DFT results

| crystal | symmetry | system | observed | theory | remark | result |
|---|---|---|---|---|---|---|
| NaAuO₂ | #63 | +3% uniaxial strain along [010] | - | DFT-LDA | - | theoretical band gap 0.97 eV |
| α-Li₃N | - | +1.2% biaxial strain in the (0001) plane | unstrained Li3N (P6/mmm): refractive index 2.12 (at 589 nm, only one index listed) | DFT-LDA | - | ⟨ε∞⟩ 5.758; n∞ (orientational average) 2.400 |
| Zr₆CrSb₂ | #189 | -1.5% uniaxial strain along [1-100] | - | r2SCAN meta-GGA | - | average DOS within approximately ±0.2 eV of the Fermi level 0.823 states/eV per atom; energy relative to the unstrained structure 1.178 meV atom⁻¹; axial stress under uniaxial loading (tensile positive) -1.342 GPa |
| MnGa₄ | #229 | +3% shear strain between [110] and [001] | unstrained MnGa4 (Im-3m): band gap 0 eV (a metal, no gap) | HSE06 hybrid DFT | not the ground state | theoretical band gap 0.00 eV |